HSE06@PBE run on Ga3AlN4 in Pm, -2.25% biaxial strain in the (001) plane, other dimensions held finished: calculated band gap = 3.82 eV; vs measured: Al0.25Ga0.75N (alloy, amorphous): optical gap 4.1 eV (film, from transmission cutoff near 300 nm, UV-visible transmission)
GGA-PBEsol run on YNi2Si2 in I4/mmm, ε_[100] = -0.8%, uniaxial finished: calculated band gap = 0.00 eV
LAK run on BaPbSn2O6 in Pmm2 finished: calculated band gap = 1.58 eV
HSE06 hybrid DFT run on MgCd2Zn3O6 in P3m1 finished: calculated band gap = 1.65 eV
DFT-LDA run on ZnTe in P63mc, +2% biaxial strain in the (0001) plane, other dimensions held finished: calculated band gap = 0.88 eV; vs measured: unstrained ZnTe (phase not stated): band gap 2.25 eV (direct, mainly room-temperature values)
HSE06@PBE run on WTeO6 in R-3, biaxially strained by +1% in the (0001) plane finished: calculated band gap = 3.01 eV
mBJ run on AgAl5Se8 in F-43m, biaxially strained by -4.5% in the (001) plane finished: calculated band gap = 1.81 eV
PBE0 run on sphalerite-type cadmium telluride, ε_[110] = +2.4%, uniaxial finished: calculated band gap = 1.88 eV; vs measured: unstrained CdTe (F-43m): band gap 1.45 eV (bulk)
GGA-PBE run on WMo3O12, two-dimensional crystal, -1% in-plane biaxial strain finished: calculated band gap = 1.54 eV
GW (G₀W₀@PBE) run on MgGeN2 in R3m, at 15 GPa finished: calculated band gap = 1.95 eV; vs measured: MgGeN2 (Pna21): band gap 4.28 eV (film, optical transmittance)
HSE06 hybrid DFT run on germanium monosulfide, two-dimensional crystal, in the GeSe lattice finished: calculated band gap = 2.12 eV
HSE06 hybrid DFT run on Pb2In2Se5 in P-3m1, in the Pb2Bi2Se5 lattice finished: calculated band gap = 0.83 eV
GGA-PBE run on MgZnW2O8 in P2, biaxially strained by +3% in the (001) plane finished: calculated band gap = 3.05 eV
PBE+SOC run on Al3GaSb4 in P-43m, pressure: 1.5 GPa finished: calculated band gap = 0.25 eV
HSE06@PBE run on Al3GaSb2As2 in Cmm2, biaxially strained by +3.6% in the (001) plane finished: calculated band gap = 0.77 eV
r2SCAN+D3(BJ) run on TaPtS4 in P2/m, pressure: 1 GPa finished: calculated band gap = 0.00 eV